When In<sub>6</sub>NSb<sub>5</sub> (space group Pmmm, #47) is calculated with PET-OMat-S (machine-learned potential), the ΔH<sub>f</sub> is 0.28 eV per atom. When Pb4CdS2Te3 (space group Cm) (at 2 GPa) is calculated with r²SCAN, the cell parameter a is 14.70 Å, the b lattice parameter is 4.297 Å, the lattice parameter c is 10.47 Å, the density ρ is 7.869 g/cm3, the nearest-neighbor distance averaged over all atoms is 2.898 Å and the smallest first-neighbour distance of tellurium is 2.898 Å. When Ti<sub>2</sub>ScNaO<sub>6</sub> (space group R3, #146) is calculated with SevenNet-l3i5+D3(BJ) (machine-learned potential) (remark: without LO-TO splitting), the highest phonon wavenumber at q = 0 (without LO–TO splitting) is 780 cm⁻¹. We ran r²SCAN on hexagonal Pd<sub>2</sub>Ge (space group P-62m, #189) and found that its cell parameter a is 6.685 Å, its lattice parameter c is 3.505 Å, its density ρ is 10.48 g/cm3, its nearest-neighbor distance averaged over all atoms is 2.532 Å and its closest interatomic contact involving palladium is 2.480 Å. In the lab, it shows a = 6.712, c = 3.408 Å (Fe2P type) and a density of 10.69 g/cm³ (Fe2P type, X-ray density). We ran optB88-vdW on Mg<sub>4</sub>CdS<sub>3</sub>Te<sub>2</sub> (space group Imm2, #44) and found that its m<sub>e</sub>* is 0.21 m₀. When Sc2InGa2N5 (space group I4mm) is calculated with PET-OMAD-S (machine-learned potential), the ΔH<sub>f</sub> is -0.83 eV per atom. When PtIrSr<sub>2</sub>Si<sub>2</sub> (space group P-4m2, #115) is calculated with mBEEF, the average volume per atom is 24.7 A^3/atom. We ran PBEsol on Ga<sub>2</sub>ZnRh<sub>2</sub>La<sub>3</sub> (space group Amm2, #38) and found that its density of states within about 0.4 eV of the Fermi energy is 0.768 states/eV per atom. We ran vdW-DF3-opt1 on Ni5Cu4Ge2Sb (space group P3m1) (remark: doubtful: the cells may differ in a second way, such as a distortion that only some of them made, so their differences needn't come from the stated change) and found that its density of states within about 0.4 eV of the Fermi energy is 0.490 states/eV per atom. We ran MACE-MPA-0 (machine-learned potential) on Sn<sub>2</sub>Ni<sub>2</sub>TaY (space group R3m, #160) and found that its bulk modulus is 114 GPa. When Ir<sub>2</sub>FeMg (space group Fm-3m, #225) is calculated with PET-OMat-S (machine-learned potential), the lowest zone-center optical phonon frequency (negative if imaginary) is 141.4 cm⁻¹. We ran LC-ωPBE on wolframite-type MnMoO4 (space group P2/c) (-0.75% biaxial strain in the (001) plane) and found that its calculated energy gap is 6.50 eV. We ran r²SCAN on Pt<sub>2</sub>Lu<sub>2</sub>O<sub>7</sub> (space group Fd-3m, #227) (-3.6% isotropic strain within the (111) plane) (remark: doubtful: two programs disagree under PBEsol) and found that its R(589 nm) is 22.84 %. We ran HSE06+D3 on β-acetonitrile (C<sub>2</sub>H<sub>3</sub>N) (space group Cmc2<sub>1</sub>, #36) (uniaxially strained by +4.5% along [010]) and found that its average volume per atom is 10.3 A^3/atom. Experiment gives unstrained C2H3N (Cmc21) a volume of 10.74 Å³/atom (206 K, diffraction). When AlGeTaO6 (space group P42nm, No. 102) is calculated with PBEsol, the elastic Debye temperature θ<sub>D</sub> is 663.8 K. We ran MACE-MPA-0 (machine-learned potential) on SnPtLi (space group F-43m, #216) and found that its longitudinal wave velocity of the polycrystalline aggregate is 3.055 km/s, its polycrystalline transverse sound velocity is 1.203 km/s and its elastic Debye temperature θ<sub>D</sub> is 148.8 K. When NiTa<sub>3</sub>O<sub>8</sub> (space group Cm, #8) is calculated with MACE-MPA-0 (machine-learned potential), the average volume per atom is 13.6 A^3/atom. We ran r²SCAN on AgCuCo<sub>6</sub> (space group Pmm2, #25) (external pressure of 5 GPa) and found that its average volume per atom is 11.4 A^3/atom. When NiCo (space group P-3m1, #164) is calculated with EAM (force field), the average volume per atom is 11.0 A^3/atom. When Sr8InN4 (space group R-3m) is calculated with LDA, the calculated energy gap is 0.00 eV. We ran HSE12 on CuAg<sub>2</sub>SbS<sub>4</sub> (space group I-42m, #121) and found that its calculated E<sub>g</sub>^dir is 1.015 eV. When BaAl4 (space group I4/mmm) is calculated with SCAN, the density of states within about 0.2 eV of the Fermi energy is 0.254 states/eV per atom. We ran SevenNet-l3i5 (machine-learned potential) on SnSbSe<sub>2</sub> (space group P2<sub>1</sub>/m, #11) and found that its lowest zone-center optical phonon frequency (negative if imaginary) is 23.97 cm⁻¹. We ran MACE-MPA-0 (machine-learned potential) on AlW<sub>6</sub>Ta (space group P4/mmm, #123) and found that its ΔH<sub>f</sub> is 0.03 eV per atom.